N12 predicts that intermetallic MoAg2 (Cmcm) has a volume of 16.6 Å³ per atom.
rev-vdW-DF2 predicts that Mo2W2Se3Te5 (Cm) (at 2 GPa) has a volume of 22.6 Å³ per atom.
PBEsol predicts that Ca2Pd6Ga (C2/m) (-2% uniaxial strain along [100]) has a volume of 17.5 Å³ per atom.
PBEsol predicts that the calcium indium germanide Ca3In2Ge4 (C2/m) has a volume of 23.6 Å³ per atom.
r²SCAN predicts that Zn4Cd3SSe6 (Cm) has a volume of 24.7 Å³ per atom.
GFN1-xTB (tight binding) predicts that Ti3C2N (Immm) (at 6 GPa) has a volume of 9.4 Å³ per atom.
r2SCAN+D4 predicts that CO2 (Pa-3) (at 8 GPa) has a volume of 10.4 Å³ per atom. Measurements on CO2 (Pa-3) at ambient pressure find a volume of 14.82 Å³/atom (150 K, diffraction).
r2SCAN+D3(BJ) gives the tin zirconium bromide SnZrBr6 (C2/m) a volume of 33.0 Å³ per atom.
PET-OMat-S (machine-learned potential) predicts that Pt4NiCu5 (P4/mmm) has a volume of 13.3 Å³ per atom.
SevenNet-l3i5+D3(BJ) (machine-learned potential) predicts that C6H8Al2O4 (P-1) has a volume of 9.5 Å³ per atom.
r²SCAN gives the rubidium cobalt fluoride Rb2CoF4 (I4/mmm) a volume of 16.6 Å³ per atom.
r²SCAN predicts that Sc2GeSe (Fmmm) has a volume of 20.9 Å³ per atom.
MACE-MPA-0 (machine-learned potential) predicts that spinel Rh2CuSe4 (-0.75% biaxial strain in the (100) plane) has a volume of 20.1 Å³ per atom.
optB88-vdW predicts that VCoGe2 (P4/nmm) (-1% biaxial strain in the (001) plane) has a volume of 13.9 Å³ per atom.
PBEsol gives HfZr2Zn3 (I4/mmm) (I4/mmm order with 67% unlike pairs) a volume of 17.6 Å³ per atom.
LDA predicts that intermetallic U2Ni2In (P4/mbm) (+2.4% biaxial strain in the (001) plane) has a volume of 17.8 Å³ per atom.
r²SCAN gives the sodium gallium chloride Na4GaCl5 (C2/m) (-1% biaxial strain in the (001) plane) a volume of 22.7 Å³ per atom.
EAM (force field) gives intermetallic CuAl8 (I4/mmm) (+2% biaxial strain in the (001) plane) a volume of 15.1 Å³ per atom.
HSE06 gives the francium calcium phosphide Fr4CaP2 (R-3m) a volume of 53.4 Å³ per atom.
PBEsol gives the indium copper selenide InCu3Se2 (C2/m) a volume of 18.4 Å³ per atom.
CHGNet 0.3.0 (machine-learned potential) gives intermetallic Cr2Ru (Fd-3m) (at 3 GPa) a volume of 12.2 Å³ per atom.
PBEsol gives the cesium uranium sulfide Cs2US4 (I4/mmm) a volume of 32.5 Å³ per atom.
HSE06+D3 gives CS2 (P4_2/mnm) a volume of 31.0 Å³ per atom.
PET-OMat-S (machine-learned potential) predicts that InF3 (R-3c) (-0.75% biaxial strain in the (0001) plane) has a volume of 16.0 Å³ per atom. When unstrained InF3 (R-3c) is measured, the volume is 15.19 Å³/atom (diffraction).
r²SCAN gives ZnO (I4/m) a volume of 14.1 Å³ per atom. In experiments on ZnO (P63mc), the volume is 11.90 Å³/atom (293 K, diffraction).
PBEsol gives intermetallic CoIrPt4 (Cmmm) a volume of 14.2 Å³ per atom.
PET-MAD-S 1.6 (machine-learned potential) predicts that WV2SiGe5 (P1) (-2.4% uniaxial strain along [010]) has a volume of 14.0 Å³ per atom.
PBEsol gives AuSn (P4/mmm) a volume of 21.2 Å³ per atom. In the lab, AuSn (P63/mmc) shows a volume of 22.35 Å³/atom (diffraction).
BEEF-vdW gives GaMg2SbN4 (Pmn2_1) a volume of 13.3 Å³ per atom.
PBEsol predicts that PdNa2F3Cl (Amm2) has a volume of 15.5 Å³ per atom.
PBEsol predicts that ZnNiSi6N6 (Fm-3m) has a volume of 28.4 Å³ per atom.
r²SCAN predicts that Rb3SiTe3 (C2/m) has a volume of 41.7 Å³ per atom.